First-principles data

r2SCAN meta-GGA gives Sr2Ni8P (space group Amm2) a volume of 14.6 Å³ per atom.

r2SCAN meta-GGA gives YFe4B (space group P6/mmm) a volume of 13.1 Å³ per atom.

r2SCAN meta-GGA gives BaCrN2 (space group I-42d) a volume of 15.7 Å³ per atom.

r2SCAN meta-GGA gives potassium tetrafluoroargentate(II) (K2AgF4) (space group Cmce) a volume of 17.6 Å³ per atom. Experimentally, it has a volume of 17.95 Å³/atom (200 K, diffraction).